Computed values

According to DFT (PBEsol), Al3AsSb2 in P3m1 ((10-10) in-plane biaxial strain of -1%) (remark: without LO-TO splitting) has a top zone-centre optical mode of 360 cm-1.
At the PET-OMat-S+D3(BJ) (machine-learned potential) level, wurtzite indium(III) arsenide in P63mc ((0001) in-plane biaxial strain of -2%) (remark: without LO-TO splitting) shows a top zone-centre optical mode of 217 cm-1. Experiment gives InAs (P63mc) a highest zone-centre phonon of 217.2 cm⁻¹ (nanostructure, 78 K, Raman scattering).
At the DFT (PBEsol) level, GaAlAs2 in P-4m2 ((001) in-plane biaxial strain of -1.5%) (remark: without LO-TO splitting) shows a top zone-centre optical mode of 394 cm-1.
According to MACE-MPA-0 (machine-learned potential), GeHfCSn in P3m1 (remark: without LO-TO splitting) has a top zone-centre optical mode of 534 cm-1.
According to Stillinger-Weber (force field), Zn4S3Te in Cm (remark: without LO-TO splitting) has a top zone-centre optical mode of 442 cm-1.
According to SevenNet-l3i5+D3(BJ) (machine-learned potential), AlB5As6 in P-6m2 (remark: without LO-TO splitting) has a top zone-centre optical mode of 762 cm-1.
According to PET-OMAD-S (machine-learned potential), AgCuCl2 in P3m1 (under 6 GPa) (remark: without LO-TO splitting) has a top zone-centre optical mode of 350 cm-1.
At the PET-OMAD-S (machine-learned potential) level, AgZn2InSe4 in I-42m (remark: without LO-TO splitting) shows a top zone-centre optical mode of 217 cm-1.
At the GFN1-xTB (tight binding) level, Sn3Si5 in Pm (remark: without LO-TO splitting) shows a top zone-centre optical mode of 493 cm-1.
According to r2SCAN meta-GGA, ZnCdTe2 in P-4m2 ((001) in-plane biaxial strain of +1.2%) (remark: without LO-TO splitting) has a top zone-centre optical mode of 165 cm-1.
According to PBE+U, PbCaTi2O6 in I-42m (remark: without LO-TO splitting) has a top zone-centre optical mode of 768 cm-1.
According to MACE-MPA-0 (machine-learned potential), ScBiO2Te in I4mm (remark: without LO-TO splitting) has a top zone-centre optical mode of 456 cm-1.